First-principles data

At the DFT-LDA level, Sr5Sb2OTe (P4/mmm) (on the lattice of Ba5Sb2OTe) shows a theoretical band gap of 0.98 eV.
At the HSE level, ReRhCoSi (No. 216) (on the lattice of MnRhCoSi) shows a theoretical band gap of 0.00 eV.
At the HSE level, CdZnPbO$_4$ (No. 74) shows a theoretical band gap of 1.21 eV.
At the TM level, PdO$_2$F (No. 20) (on the lattice of NiO2F) shows a theoretical band gap of 0.00 eV.
According to r²SCAN, α-silver gallate (No. 166) (+2% uniaxial strain along [11-20], other dimensions held) has a theoretical band gap of 1.03 eV. Measurements on unstrained AgGaO2 (α, R-3m) find a band gap of 2.4 eV.
At the HSE level, Zn$_3$GaN$_4$ (No. 215) shows a theoretical band gap of 0.00 eV.
According to mTASK, InAl$_2$As$_2$Sb (No. 156) has a theoretical band gap of 1.54 eV.
At the GW (G0W0@PBEsol) level, Mg$_3$HgTe$_4$ (No. 6) (on the lattice of Cd3HgTe4) shows a theoretical band gap of 1.79 eV.
According to HSE, TiIr3 (Pm-3m) (on the lattice of TiNi3) has a theoretical band gap of 0.00 eV.
According to MS-PBEl, Cs2ZnF5 (P4/mmm) (+2% biaxial strain in the (001) plane, other dimensions held) has a theoretical band gap of 0.00 eV.
According to HSE12+SOC, Al$_4$ZnGa (No. 123) has a theoretical band gap of 0.00 eV.
At the r²SCAN+SOC level, BaAl$_2$AgSi (No. 107) shows a theoretical band gap of 0.00 eV.
According to HSE, BaAg$_2$SiS$_3$Se (No. 1) has a theoretical band gap of 1.81 eV.
At the HSE12 level, SrCaSi (No. 131) shows a theoretical band gap of 0.78 eV.
According to HSE, YScHf$_2$Ag$_2$ (No. 2) has a theoretical band gap of 0.00 eV.
At the HSE level, MoPd$_4$ (No. 166) shows a theoretical band gap of 0.00 eV.
At the HSE level, Al2O3 (P63/mmc) (at 4 GPa) shows a theoretical band gap of 6.35 eV. In the lab, Al2O3 (α, R-3c) at ambient pressure shows a band gap of 8.8 eV (300 K).
At the GGA-PBEsol level, SrPdH$_4$ (No. 71) shows a theoretical band gap of 1.22 eV.
At the r²SCAN level, Ba$_2$Ta$_2$O$_7$ (No. 12) shows a theoretical band gap of 4.80 eV.
According to HSE, AgAuCuSbTe$_4$ (No. 16) has a theoretical band gap of 0.00 eV.
According to GGA-PBEsol, chalcopyrite magnesium silicon arsenide (No. 122) has a theoretical band gap of 1.06 eV. Measurements on it find an optical gap of 1.83 eV (at an unstated temperature).
At the DD-PBE0 level, CdPSeS$_2$ (No. 12) shows a theoretical band gap of 2.74 eV.
According to GGA-PBEsol, phenacite-type germanium(IV) nitride has a theoretical band gap of 2.13 eV.
According to HSE, InGa$_2$B$_2$As$_5$ (No. 160) (at 1.5 GPa) has a theoretical band gap of 0.25 eV.
At the HISS level, FePt$_2$Ni$_2$ (No. 12) shows a theoretical band gap of 0.00 eV.
At the HSE level, YSc2Ni3 (P4/mmm) (on the lattice of YSc2Pd3) shows a theoretical band gap of 0.00 eV.
At the HSE06+D3 level, Ga$_4$Te$_2$SeS (No. 160) shows a theoretical band gap of 1.39 eV.
According to r²SCAN, Sb$_2$B$_3$P$_4$As (No. 160) (on the lattice of Al2B3P4As) has a theoretical band gap of 0.00 eV.
According to GW (G0W0@r²SCAN), ZrGe$_4$SiN$_8$ (No. 160) has a theoretical band gap of 2.62 eV.
At the r²SCAN+D3(BJ) level, Ta2W3C5 (Amm2) shows a theoretical band gap of 0.00 eV.
At the HSE level, CsRhTe$_2$ (No. 166) shows a theoretical band gap of 1.17 eV.
According to r²SCAN+D3(BJ), GaN (gallium(III) nitride) (No. 160) has a theoretical band gap of 2.30 eV. As measured, GaN (2H, P63mc) has a band gap of 3.39 eV (direct).